According to DFT (r2SCAN), the (11-20) surface of Sn2GeSi (R3m) (4.3 Å film, hydrogen-capped) has an ionization energy of 5.07 eV.
At the HSE06@PBE level, tetragonal AlGaTeO6(100) surface (P-421m, #113) (4.6 Å film) shows an ionization energy of 9.42 eV.
According to PBE+D3(BJ), a freestanding sheet of trigonal Pt2SnS6 (P-31m, #162) (2 layers) has an ionization energy of 6.13 eV.
According to r2SCAN+SOC, trigonal ZrSiC2(11-20) surface (P3m1, #156) (6.6 Å film) has an ionization energy of 3.92 eV.
At the DFT (PBE) level, a freestanding sheet of lead iodide shows an ionization energy of 6.29 eV.
At the PBE+D3(BJ) level, a freestanding sheet of Ge4H shows an ionization energy of 4.45 eV.
At the PBE0@PBE level, zinc telluride(110) surface (4.3 Å film) shows an ionization energy of 6.27 eV. Measurements on it find an ionisation energy of 5.76 eV ((110) face).
According to PW91, the (001) surface of stishovite (SiO2) (P42/mnm) (4.0 Å film) has an ionization energy of 6.94 eV. Experimentally, SiO2 (amorphous) has an ionisation energy of 9.4 eV.
At the PBE0@PBE level, β-silicon nitride(0001) surface (7.3 Å film) shows an ionization energy of 7.06 eV.
According to DFT (r2SCAN), the (110) surface of CaBrCl (P2/m) (10.6 Å film) has an ionization energy of 7.15 eV.
At the PBE+D3 level, a freestanding sheet of monoclinic SnSSe (Cm, #8) (1 layer) (remark: doubtful) shows an ionization energy of 6.15 eV.
According to DFT (LDA), a freestanding sheet of hexagonal GaInSe2 (P63mc, #186) (2 layers) (remark: doubtful) has an ionization energy of 5.61 eV.
According to HSE06@PBE, a freestanding sheet of trigonal Ga2TeSe (P3m1, #156) (1 layer) (remark: doubtful) has an ionization energy of 5.80 eV.
According to DFT (PBE), the (010) surface of GeSi3O8 (Immm) (9.1 Å film) has an ionization energy of 7.75 eV.
At the DFT (PBEsol) level, orthorhombic pentalithium aluminate(010) surface (Pmmn, #59) (9.6 Å film) shows an ionization energy of 4.90 eV.
According to DFT (PBEsol), a freestanding sheet of Hf3SeS5 has an ionization energy of 6.77 eV.
At the DFT (PBE) level, orthorhombic PbSiO4(100) surface (Pmn21, #31) (6.0 Å film) shows an ionization energy of 7.38 eV.
According to DFT (PBEsol), hexagonal titanium dioxide(10-11) surface (P6222, #180) (7.8 Å film) has an ionization energy of 7.91 eV. In the lab, TiO2 (anatase, I41/amd) shows an ionisation energy of 7.3 eV (valence band maximum relative to vacuum).
According to DFT (LDA), o-hafnium oxide(010) surface (Pca21, #29) (10.1 Å film) has an ionization energy of 7.48 eV.
According to DFT (PBE), rhombohedral Al4GaPSb4(11-20) surface (R3m, #160) (6.4 Å film) has an ionization energy of 4.80 eV.
According to SCAN, the (10-10) surface of wurtzite SiGe (P63mc) (6.8 Å film, hydrogen-capped) has an ionization energy of 4.75 eV.
According to DFT (PBEsol), vacancy-ordered double perovskite cesium tin(IV) iodide(111) surface (13.9 Å film) has an ionization energy of 5.74 eV. As measured, Cs2SnI6 (Fm-3m) has an ionisation energy of 5.94 eV (powder, 300 K, UPS).
According to DFT (LDA), a freestanding sheet of Pt2SSe2Te (remark: doubtful) has an ionization energy of 5.38 eV.
At the revPBE+D3(BJ) level, monoclinic Al5P2As3(010) surface (Cm, #8) (4.0 Å film) shows an ionization energy of 5.69 eV.
At the HSE06@PBE level, tetragonal lithium gallate(001) surface (P41212, #92) (4.8 Å film) shows an ionization energy of 7.40 eV.
According to vdW-DF, monoclinic Sn7S2Se5(110) surface (C2/m, #12) (8.1 Å film) has an ionization energy of 4.84 eV.
At the DFT (PBEsol) level, cubic thallium iodide(110) surface (11.9 Å film) shows an ionization energy of 5.40 eV. In the lab, TlI (Cmcm) shows an ionisation energy of 5.6 eV (photoelectric emission).
At the HSE06@PBE level, orthorhombic Al2PAs(110) surface (Pmn21, #31) (13.6 Å film) shows an ionization energy of 5.90 eV.
According to DFT (PBEsol), cubic scandium nitride(001) surface (6.7 Å film) has an ionization energy of 3.54 eV.
At the DFT (PBE) level, tetragonal LaSi2NbO8(100) surface (I-4m2, #119) (6.9 Å film) shows an ionization energy of 7.11 eV.
At the DFT (PBE) level, a freestanding sheet of Ga6Te2SeS3 shows an ionization energy of 5.70 eV.
According to hybrid DFT (HSE06), tetragonal ZrHfSe4(100) surface (I-4m2, #119) (5.3 Å film) has an ionization energy of 6.37 eV.